First-principles data

* CaYPS (P4/mmm): PBEsol density ρ 3.604 g/cm^3, mean nearest-neighbor separation 2.801 angstrom, a 3.961 angstrom, unit-cell parameter c 5.639 angstrom, ⟨d$_{NN}$⟩ (P site, 6-fold coordination) 2.807 angstrom
* FeIn2S4 (Fd-3m): PBEsol density ρ 4.747 g/cm^3, mean nearest-neighbor separation 2.378 angstrom, a 10.50 angstrom, ⟨d$_{NN}$⟩ (Fe site, 4-fold coordination) 2.282 angstrom; vs experiment: density = 4.67 g/cm³ (indite, calculated from X-ray cell), a = 10.598 Å (spinel)
* H4MgO2Cl2 (C2/m): PBE density ρ 1.785 g/cm^3, mean nearest-neighbor separation 1.373 angstrom, a 7.996 angstrom, lattice parameter b 8.491 angstrom, unit-cell parameter c 3.723 angstrom, conventional-cell β 105.0 deg; vs experiment: a = 7.389, b = 8.55, c = 3.649 Å (powder, on the paper's own axes)
* tetragonal Al$_4$CuIr (P4/mmm): PBE density ρ 5.903 g/cm^3, mean nearest-neighbor separation 2.560 angstrom, a 4.340 angstrom, unit-cell parameter c 5.433 angstrom, ⟨d$_{NN}$⟩ (Ir site, 10-fold coordination) 2.591 angstrom
* tetragonal FeLiO$_2$ (I4$_1$/amd): PBEsol density ρ 4.430 g/cm^3, mean nearest-neighbor separation 2.026 angstrom, a 5.806 angstrom, unit-cell parameter c 8.432 angstrom, ⟨d$_{NN}$⟩ (Fe site, 4-fold coordination) 1.998 angstrom; vs experiment: FeLiO2 (cubic, Fm-3m): density = 4.368 g/cm³ (single crystal)
* tetragonal La$_2$LiNiSb$_4$ (P$\bar{4}$m2): PBE density ρ 6.854 g/cm^3, mean nearest-neighbor separation 2.929 angstrom, a 4.459 angstrom, unit-cell parameter c 10.12 angstrom, ⟨d$_{NN}$⟩ (Li site, 4-fold coordination) 2.622 angstrom
* hexagonal CoTe (P6$_3$/mmc): PBE density ρ 8.838 g/cm^3, mean nearest-neighbor separation 2.617 angstrom, a 3.909 angstrom, unit-cell parameter c 5.296 angstrom, ⟨d$_{NN}$⟩ (Co site, 8-fold coordination) 2.625 angstrom; vs experiment: density = 8.8 g/cm³ (hexagonal, 298 K), a = 3.89, c = 5.36 Å (NiAs type)
* orthorhombic Al$_3$Cu$_2$Rh (Fmm2): r2SCAN density ρ 6.280 g/cm^3, mean nearest-neighbor separation 2.421 angstrom, a 4.662 angstrom, lattice parameter b 8.370 angstrom, unit-cell parameter c 8.429 angstrom, ⟨d$_{NN}$⟩ (Rh site, 13-fold coordination) 2.794 angstrom
* InGa2AlAs4 (Cm): PBE density ρ 4.803 g/cm^3, mean nearest-neighbor separation 2.507 angstrom, a 15.36 angstrom, lattice parameter b 4.130 angstrom, unit-cell parameter c 7.147 angstrom, conventional-cell β 117.6 deg
* tetragonal KLaO$_6$Sn$_2$ (P4/mmm): PBE density ρ 6.118 g/cm^3, mean nearest-neighbor separation 2.211 angstrom, a 4.098 angstrom, unit-cell parameter c 8.267 angstrom, ⟨d$_{NN}$⟩ (Sn site, 6-fold coordination) 2.071 angstrom
* hexagonal GaTlY (P$\bar{6}$2m): PBEsol density ρ 8.790 g/cm^3, mean nearest-neighbor separation 2.847 angstrom, a 7.499 angstrom, unit-cell parameter c 4.224 angstrom, ⟨d$_{NN}$⟩ (Tl site, 4-fold coordination) 2.846 angstrom
* tetragonal Au$_4$CsLaO$_8$ (I$\bar{4}$): PBEsol density ρ 9.502 g/cm^3, mean nearest-neighbor separation 2.100 angstrom, a 6.384 angstrom, unit-cell parameter c 10.19 angstrom, ⟨d$_{NN}$⟩ (Cs site, 8-fold coordination) 2.896 angstrom
* tetragonal SbSeTh (P4/nmm): r2SCAN density ρ 8.890 g/cm^3, mean nearest-neighbor separation 3.038 angstrom, a 4.289 angstrom, unit-cell parameter c 8.788 angstrom, ⟨d$_{NN}$⟩ (Se site, 5-fold coordination) 3.105 angstrom
* PbO (P63/mmc): PBEsol density ρ 10.86 g/cm^3, mean nearest-neighbor separation 2.579 angstrom, unit-cell parameter c 6.269 angstrom, ⟨d$_{NN}$⟩ (Pb site, 6-fold coordination) 2.579 angstrom; vs experiment: PbO (phase not stated): density = 9.3 g/cm³
* Re2S3Se (P3m1): PBE+D3(BJ) density ρ 8.710 g/cm^3, mean nearest-neighbor separation 2.414 angstrom, a 3.148 angstrom, unit-cell parameter c 12.16 angstrom, ⟨d$_{NN}$⟩ (Re site, 6-fold coordination) 2.435 angstrom
* tetragonal AlAs$_4$Ga$_4$Sb (I$\bar{4}$m2): PBEsol density ρ 5.073 g/cm^3, mean nearest-neighbor separation 2.479 angstrom, a 4.076 angstrom, unit-cell parameter c 28.66 angstrom, ⟨d$_{NN}$⟩ (Sb site, 4-fold coordination) 2.589 angstrom